Compound; Space group; Case; Method; Result; lab value
Sr2TaZrO6; R-3; on the lattice of Ca2TaZrO6; OFR2; density of states within about 0.2 eV of the Fermi level 0.202 states/eV per atom; -
trigonal MoPt3Si5; P3m1, no. 156; -; PET-OMat-S (machine-learned potential); "elastic constant C44 21.22 GPa; Poisson's ratio (Hill average) 0.424; longitudinal speed of sound in a polycrystal 4.479 km/s; transverse speed of sound in a polycrystal 1.623 km/s; elastic Debye temperature 215.2 K"; -
triclinic C4H4Cl2; P-1, no. 2; at a pressure of 3 GPa; HSE06+D3; "lattice constant a 3.798 Å; lattice constant b 5.192 Å; lattice constant c 11.55 Å; density 1.809 g/cm³; mean distance to the nearest neighbour 1.205 Å; shortest distance from H to its first shell of neighbours 1.078 Å"; -
D023 Pd3In; -; +1.5% strain applied along the [001] axis; DFT-r2SCAN; mean transverse strain -0.638 %; -
monoclinic Al5Te6; C2/m, no. 12; with the lattice vectors of In5Te6; DFT-PBEsol; bulk modulus 18 GPa; -
monoclinic Si2GeC3; Cm, no. 8; -0.8% equibiaxial strain in (100); PET-MAD-S 1.6 (machine-learned potential); "energy relative to the unstrained cell 2.318 meV/atom; mean in-plane stress, positive in tension -4.409 GPa"; -
BaScCuS3; Cmcm; -; r2SCANh; calculated band gap 1.7 eV; band gap 2.06 eV (powder, diffuse reflection spectroscopy)
δ-potassium hexafluoroaluminate; -; +2% equibiaxial strain in (001); DFT-HSE06; volume 17 Å³/atom; -
monoclinic Cu4BeZnGe2Se6Te2; Pm, no. 6; -1.6% equibiaxial strain in (001); DFT-PBEsol; volume 22 Å³/atom; -
Ti2CoNi2Si4; P-3m1; -; DFT-r2SCAN; formation energy -0.5 eV/atom; -
trigonal ScPbIO6; P312, no. 149; -; DFT-HSE06; electron effective mass 0.70 m_e; -
orthorhombic V5Si; Cmmm, no. 65; (001) biaxial strain, ε∥ = +2%, ε⊥ = 0; PET-MAD-S 1.6 (machine-learned potential); "energy relative to the unstrained cell 14.00 meV/atom; mean in-plane stress, positive in tension 8.271 GPa"; -